Calculations on Pt5Ni4Co (P4/mmm) with PET-OMat-S (machine-learned potential) yield an average volume per atom of 13.3 Å³/atom.
With PET-OMat-S (machine-learned potential), we obtain for Zr2FeN (P63/mmc) an average volume per atom of 15.0 Å³/atom.
With r²SCAN+D3(BJ), we obtain for C8H4N2 (P21/c) an average volume per atom of 11.0 Å³/atom. In experiments on C8H4N2 (P21/c), the volume is 11.77 Å³/atom (293 K, diffraction).
With DFT-PBEsol, we obtain for TaNb2WCo8 (P3m1) an average volume per atom of 12.1 Å³/atom.
Calculations on V2Pt6B (Fm-3m) with SevenNet-l3i5 (machine-learned potential) yield an average volume per atom of 14.8 Å³/atom.
With DFT (r2SCAN), we obtain for Hg2STe (Pmc21) an average volume per atom of 30.6 Å³/atom.
With PET-OMat-S (machine-learned potential), we obtain for Rb2Si2Se5 (C2/c) an average volume per atom of 35.8 Å³/atom.
Calculations on WTiS2Se2 (P3m1) with rev-vdW-DF2 yield an average volume per atom of 19.6 Å³/atom.
With SCAN+rVV10, we obtain for Nb4Au3 (P6/mmm) an average volume per atom of 17.3 Å³/atom.
Calculations on Mn2Fe5Al (I4/mmm) with MACE-MPA-0 (machine-learned potential) yield an average volume per atom of 11.5 Å³/atom.
Calculations on Mg6BiSbN (F-43m) (+3% biaxial strain in the (001) plane) with DFT-PBEsol yield an average volume per atom of 20.1 Å³/atom.
With PET-OMat-S (machine-learned potential), we obtain for Zn4N2Se (Cmcm) an average volume per atom of 13.5 Å³/atom.